crystal & space group & system & theory & remark & result & experiment \\
\hline
Al4 B1 In1 P6 & #8 & - & GGA-PBEsol & - & onset of strong absorption (10 per μm) 2.862 eV; reflectance at 589 nm 32.43 %; refractive index at 589 nm 3.641; extinction coefficient at 589 nm 0.126; refractive index at 193 nm 1.262; extinction coefficient at 193 nm 2.750 & - \\
Sn5Te7 & P-3m1 & - & mBEEF & doubtful: it includes the strain energy of another functional's geometry & formation energy -0.2 eV/atom & - \\
Mg2 Mo1 Se5 & #63 & pressure: 15 GPa & LDA & - & density of states within about 0.4 eV of the Fermi level 0.497 states/eV per atom & - \\
Ge4SSe2Te & R3m & - & r²SCAN & - & hole mass (harmonic mean over directions) 0.427 m_e & - \\
α-quartz SiO$_2$ & - & under +1.5% shear between [0001] and [11-20] & HSE & - & computed band gap 7.7 eV & unstrained SiO2 (quartz, P3121): band gap 9.0 eV (approximate) \\
Nb4 Se10 W1 & #160 & - & rVV10 & - & volume 22 Å³/atom & - \\
Co1 Fe9 Mn1 Pt1 & #139 & I4/mmm-type order, 0% pairs of dissimilar atoms & r²SCAN & - & formation energy -0.1 eV/atom & - \\
MgGeN2 & Cm & - & TASK & - & computed smallest direct gap 2.667 eV & MgGeN2 (Pna21): band gap 4.28 eV (film, optical transmittance) \\
VTaCSe2 & P3m1 & - & rVV10 & - & volume 17 Å³/atom & - \\
C$_6$H$_6$N$_4$O$_2$ & #2 & +3% biaxial strain parallel to (001) & HISS & - & computed band gap 4.7 eV & - \\
Ge1 Si13 & #8 & pressure: 1 GPa & PET-OMat-S (machine-learned potential) & - & volume 20 Å³/atom & - \\
trigonal Se & P3121 & - & r²SCAN+D3(BJ) & doubtful: it relaxed to a cell whose proportions differ from the given one's by over 8% & volume 27 Å³/atom & volume 27.10 Å³/atom (diffraction) \\
Ag3 Pt4 Rh1 & #156 & - & GGA-PBEsol & - & spin polarisation near the Fermi level -2.38 % & - \\
Fe1 Mn4 Ni4 & #139 & - & r²SCAN & not the ground state; doubtful & computed band gap 0.0 eV & - \\
LiAg2PCl6 & R3 & - & r²SCAN+D3(BJ) & - & volume 31 Å³/atom & - \\
Cs2 F6 K1 Ti1 & #225 & -2.25% biaxial strain parallel to (111) & r²SCAN & - & spin polarisation near the Fermi level 100 %; largest spin moment on one atom 0.901 μB; mean in-plane stress, positive in tension -1.302 GPa & - \\
bcc Fe & #229 & uniaxially strained by -2.4% along [111], zero transverse strain & GGA-PBEsol & - & density of states within about 0.2 eV of the Fermi level 0.941 states/eV per atom; mean Fermi velocity 4.268 10⁵ m/s; spin polarisation near the Fermi level 41.46 %; largest spin moment on one atom 2.041 μB; magnetocrystalline anisotropy (positive for an easy axis) -0.008 meV/atom; magnetocrystalline anisotropy per volume (positive for an easy axis) -0.125 MJ/m³ & unstrained Fe (Im-3m): ordered moment 2.18 μB (for Fe, spin moment, 3d plus 4s, neutron diffraction), magnetic anisotropy constant 0.047 MJ/m³ (298 K, K1) \\
Al3 Cu2 Pd1 & #123 & - & r²SCAN & - & computed band gap 0.0 eV & - \\
chalcopyrite CuAlS$_2$ & - & under +6.75% shear between [100] and [001] & sX-LDA & - & computed smallest direct gap 3.073 eV & unstrained CuAlS2 (chalcopyrite, I-42d): band gap 3.5 eV \\
MnPd11 & Immm & +1.6% biaxial strain in the (001) plane, other dimensions held & r²SCAN & not the ground state & net magnetic moment 0.7 μB/atom & - \\
O3 Ti1 & #63 & - & rev-vdW-DF2 & - & computed band gap 2.2 eV & - \\
C17H13F3O5S & P-1 & at 1 GPa & CHGNet 0.3.0+D3(BJ) (machine-learned potential) & - & volume 9 Å³/atom & C17H13F3O5S (P-1) at ambient pressure: volume 10.85 Å³/atom (273 K, diffraction) \\
Bi2 O4 Sr1 & #12 & pressure: 2 GPa & LDA & - & mean electron effective mass 0.43 m_e & - \\
In2 O1 Y4 & #11 & -1% biaxial strain parallel to (001) & GGA-PBEsol & - & volume 25 Å³/atom & - \\